DFT results

Sr5S4Se (C2/m) / SevenNet-0 (machine-learned potential) / V/N 28.6 Å³/atom
Pb5S4Se (R-3m) / N12 / V/N 26.6 Å³/atom
chalcostibite CuSbS2, (001)-plane biaxial strain: -1% / PET-MAD-S 1.6 (machine-learned potential) / V/N 20.7 Å³/atom [experiment: unstrained CuSbS2 (Pnma): volume 20.70 Å³/atom (diffraction)]
ScVB4 (P6/mmm) / PET-MAD-S 1.6 (machine-learned potential) / V/N 8.8 Å³/atom
Mn2FeCoAl8 (I4/mmm) / HISS (remark: doubtful) / V/N 12.9 Å³/atom
PS (C2/c) / vdW-DF-C09 / V/N 21.1 Å³/atom [experiment: volume 23.57 Å³/atom (diffraction)]
CaMgGe (P4/nmm) / r2SCAN+SOC / V/N 23.6 Å³/atom
Na2SnGeBr6 (R3) / MACE-MPA-0+D3(BJ) (machine-learned potential) / V/N 30.6 Å³/atom
In4N2PAs (P3m1) / HSE06 / V/N 20.7 Å³/atom
SrYGa (P4/nmm) / AM05 / V/N 31.3 Å³/atom
Y3Bi5O4 (C2) / PBEsol / V/N 23.3 Å³/atom
AgBr3 (R-3m) / PET-OMAD-S (machine-learned potential) / V/N 30.3 Å³/atom
AlPO4 (P21) / r²SCAN / V/N 15.4 Å³/atom [experiment: AlPO4 (P3121): volume 12.86 Å³/atom (diffraction)]
alpha-CO, P = 1 GPa / PET-OMat-S+D3(BJ) (machine-learned potential) / V/N 17.9 Å³/atom
BaHfSb2O8 (C2/m) / PBEsol / V/N 16.9 Å³/atom
Ca2La4In2SO (I4/mmm) / r²SCAN / V/N 28.6 Å³/atom
CuPt-type Ga2AsSb, (0001)-plane biaxial strain: -1.5% / r²SCAN / V/N 25.2 Å³/atom
Ti5Ru (P4/mmm) / PET-MAD-S 1.6 (machine-learned potential) / V/N 16.5 Å³/atom
Ca3InN (Pm-3m) / SevenNet-l3i5 (machine-learned potential) / V/N 24.3 Å³/atom
Ba3SrGe2S8 (Pm) / PET-OMat-S (machine-learned potential) / V/N 28.2 Å³/atom
Na2BaSrSb2 (P-4m2) / HSE06 / V/N 39.2 Å³/atom
AuMn2Zn (I-4m2) / PBEsol (remark: not the ground state) / V/N 14.3 Å³/atom
VW3CN3 (Pmm2) / PBEsol / V/N 9.7 Å³/atom
stannite Cu2HgSnS4 / PET-OMAD-S (machine-learned potential) / V/N 20.8 Å³/atom